Simulation summary

According to HISS+SOC, tetragonal In2GaBAs4 (#121) has a calculated energy band gap of 0.84 eV.
According to TASK, tetragonal CuZrF6 (#87) has a max. atomic spin moment ms of 0.821 μ_B.
According to DFT (PBEsol), hexagonal Pd2Si3 (#194) (remark: without LO-TO splitting) has an ω_max(Γ) of 330 cm^-1.
At the DFT (PBEsol) level, MgCu5Sn (P4/mmm) shows a V/N of 14.6 Å³ per atom.
According to WC, rock salt InP (ε_[110] = +1.6%, uniaxial) has an electronic DOS in a window of about ±0.2 eV centered on the Fermi energy of 0.552 states/eV per atom and a mean Fermi velocity ⟨vF⟩ of 7.273 10⁵ m/s.
According to DFT-LDA, Ga4TeSe3 (P63mc) (+1.5% uniaxial strain along [1-100]) has a V/N of 25.3 Å³ per atom.
According to DFT (PBEsol), monoclinic Sr4Ca2SnGeSe8 (#12) (strained +2.4% in shear between [001] and [010]) has a calculated min. direct gap of 1.637 eV.
According to DFT (PBEsol), YAgSe2 (P-421m) has a CBM effective mass of 0.33 m_0.
According to DFT (PBEsol), orthorhombic FePt5 (#65) (AFM, alternating (010) planes) has an electronic DOS in a window of about ±0.4 eV centered on the Fermi energy of 1.037 states/eV per atom, a max. atomic spin moment ms of 3.206 μ_B and an energy relative to the ferromagnetically initialized state of -0.06 meV per Fe atom.
According to r2SCAN meta-GGA, orthorhombic Ta2Ir5Co (#38) (biaxially strained by +1% in the (001) plane, cell otherwise fixed) has an electronic DOS in a window of about ±0.2 eV centered on the Fermi energy of 0.449 states/eV per atom, an elastic strain energy of 6.991 meV per atom and an average in-plane normal stress (+ tensile, − compressive) of 7.653 GPa.
At the DSH+SOC level, C8H20Cu2I2N4S4 (P-1) (-0.75% biaxial strain in the (010) plane) shows a calculated min. direct gap of 4.902 eV.
At the DFT-LDA level, orthorhombic Fe7Pt (#47) shows a magnetic moment of 2.27 μB/atom.
At the MACE-MPA-0 (machine-learned potential) level, VHg (Pm-3m) (remark: not the ground state; without LO-TO splitting) shows an ω_max(Γ) of 134 cm^-1.
At the r2SCAN meta-GGA level, orthorhombic TaNbB4 (#47) shows an energy per atom referenced to the P6/mmm atomic arrangement of 0.219 meV per atom.
At the r2SCAN meta-GGA level, orthorhombic TiNb (#25) shows a V/N of 17.5 Å³ per atom.
Experiment gives C12H4I4O2S4 (P-1) a = 7.1, b = 7.729, c = 9.751 Å (single crystal, 300 K, synchrotron single-crystal X-ray diffraction, on the paper's own axes). According to r²SCAN+D3(BJ), C12H4I4O2S4 (P-1) (at 4.5 GPa) has a lattice constant a of 6.512 Å, a cell length b of 6.909 Å, a c lattice constant of 9.352 Å, a ρ of 3.693 g cm⁻³, an average nearest-neighbor distance of 1.421 Å and a shortest S nearest-neighbour distance of 1.709 Å.
Measurements on CH3N3O2S (P-1) find a = 5.624, b = 5.95, c = 7.633 Å (single crystal, 120 K, single-crystal X-ray diffraction, on the paper's own axes). According to r²SCAN+D3(BJ), triclinic CH3N3O2S (#2) has a lattice constant a of 5.597 Å, a cell length b of 5.938 Å, a c lattice constant of 7.407 Å, a ρ of 1.811 g cm⁻³, an average nearest-neighbor distance of 1.214 Å and a shortest O nearest-neighbour distance of 1.434 Å.
According to DFT-LDA, rhombohedral CoRhCl6 (#148) (at 3 GPa) has an electronic DOS in a window of about ±0.2 eV centered on the Fermi energy of 1.125 states/eV per atom, a spin polarization around the Fermi energy of -27.51 % and a max. atomic spin moment ms of 2.194 μ_B.
At the HSE06 hybrid DFT level, monoclinic Sc3Au2Zn2In2 (#8) shows an electronic DOS in a window of about ±0.2 eV centered on the Fermi energy of 0.346 states/eV per atom.
At the HSE06 hybrid DFT level, cubic Lu4NO3 (#221) (cell parameters taken from Sc4NO3) shows a ν_VRH of 0.292, a polycrystalline P-wave velocity of 6.305 km s⁻¹, a polycrystalline transverse sound velocity of 3.415 km s⁻¹ and an elastic Debye temperature θD of 511.0 K.
At the AM05 level, monoclinic Ag2LaSbTe3S (#6) (remark: doubtful: it includes the strain energy of another functional's geometry) shows a formation enthalpy of -0.52 eV per atom.
At the DFT (PBEsol) level, monoclinic Y2InAlN4 (#12) shows a lowest zone-center optical phonon frequency (negative if imaginary) of 110.5 cm^-1, a mean clamped-ion dielectric constant of 8.329 and a n_avg (long-wavelength limit, mean over directions) of 2.886.
According to r²SCAN+D3(BJ)-ATM, C51H33Cl3O4S4 (P1) (at 2 GPa) (remark: doubtful: the cell isn't fully relaxed) has a CBM effective mass of 4.98 m_0.
At the TASK level, tetragonal CaGeTe2 (#123) shows a harmonic mean of the directional hole effective masses of 0.071 m_0.
At the SevenNet-0 (machine-learned potential) level, cubic Mn4CoCu7Al4 (#215) shows a formation enthalpy of -0.14 eV per atom.
At the r²SCAN+rVV10 level, monoclinic Sn3O4 (#14) shows a formation enthalpy of -1.65 eV per atom.
In the lab, LaLuO3 (perovskite, Pnma) shows an optical gap of 5.6 eV. According to PBEsol+D3(BJ), cubic LaLuO3 (#221) has a calculated min. direct gap of 1.342 eV.
At the PBE+U level, Ba3Sr3Cr5O15 (P1) shows a max. atomic spin moment ms of 2.920 μ_B.
According to PET-OMat-S (machine-learned potential), tetragonal Co4PtPd2Ni3 (#99) (at 20 GPa) has a V/N of 11.2 Å³ per atom.
According to HSE06 hybrid DFT, Mg4NiO5 (C2/m) (spins parallel) has a magnetic moment of 0.20 μB/atom.
According to HSE06 hybrid DFT, rhombohedral Sn4ZnSeTe4 (#160) (cell parameters taken from Pb4ZnSeTe4) (remark: doubtful: a control may not isolate what it is meant to, or may not be quite as described) has a calculated energy band gap of 0.44 eV.
Experiment gives CrVO4 (Cmcm) a volume of 11.38 Å³/atom (diffraction). At the r2SCAN meta-GGA level, monoclinic CrVO4 (#12) shows a V/N of 11.2 Å³ per atom.